Simulation summary

PtNiCl6 (R-3) was studied in r²SCAN, where its volume equals 20.6 Å³/atom. Y3Sc5N8 (R-3m) was studied in r²SCAN0, where its volume equals 12.5 Å³/atom. Within PBEsol, AlInScY (P4mm) is found to have a volume of 22.1 Å³/atom. Within r²SCAN+SOC, SnAg4Sb (P4/mmm) is found to have a volume of 20.4 Å³/atom. Within MS-B86bl, TaTi2N3 (Immm) is found to have a volume of 10.0 Å³/atom. Within LDA, V2Sn (I4/mmm) (+2% biaxial strain in the (100) plane) is found to have a volume of 15.3 Å³/atom. Within r²SCAN-L, HfY2MgO6 (R-3) is found to have a volume of 12.4 Å³/atom. Zr3HfO8 (P2/m) was studied in PBEsol, where its volume equals 12.7 Å³/atom. KCl2 (I4/mmm) was studied in WC, where its volume equals 31.6 Å³/atom. Ga2Au2Ba (I4/mmm) was studied in PBEsol, where its volume equals 22.4 Å³/atom. Within r²SCAN, Ru3Nb2Ti (P4/mmm) is found to have a volume of 15.3 Å³/atom. Na2HgTe2 (I4/mmm) was studied in LDA, where its volume equals 33.0 Å³/atom. Tl3Bi3Se2STe3 (Cm) was studied in LDA, where its volume equals 29.9 Å³/atom. Within r²SCAN, CdAg2GeTe4 (I-42m) is found to have a volume of 32.3 Å³/atom. In2HgSrGe (I4mm) was studied in mBEEF, where its volume equals 26.5 Å³/atom. Within SevenNet-l3i5 (machine-learned potential), AlBN2 (R3m) (at 6 GPa) is found to have a volume of 8.1 Å³/atom. TaTiB4 (P6/mmm) was studied in r²SCAN+rVV10, where its volume equals 8.8 Å³/atom. Within r²SCAN+SOC, Ti3O (R-3c) is found to have a volume of 13.6 Å³/atom. Experimentally, Ti3O (P-31c) has a volume of 13.72 Å³/atom (diffraction). Within PET-MAD-S 1.6 (machine-learned potential), PtCaN (P4/mmm) is found to have a volume of 16.7 Å³/atom. Within PBEsol, Mg2SiO4 (Cmc21) is found to have a volume of 8.7 Å³/atom. When Mg2SiO4 (Pnma) is measured, the volume is 10.34 Å³/atom (diffraction). Ge5SSe3Te (R3m) (+1% biaxial strain in the (0001) plane) was studied in PET-OMAD-S (machine-learned potential), where its volume equals 22.4 Å³/atom. pyrite-type MgO2 (-3% biaxial strain in the (001) plane) was studied in PBEsol, where its volume equals 9.0 Å³/atom. TaKAs2 (I-42d) (-0.8% biaxial strain in the (001) plane) was studied in PET-OMat-S (machine-learned potential), where its volume equals 34.7 Å³/atom. Within LDA, Cd5Se2Te3 (R3m) is found to have a volume of 30.2 Å³/atom.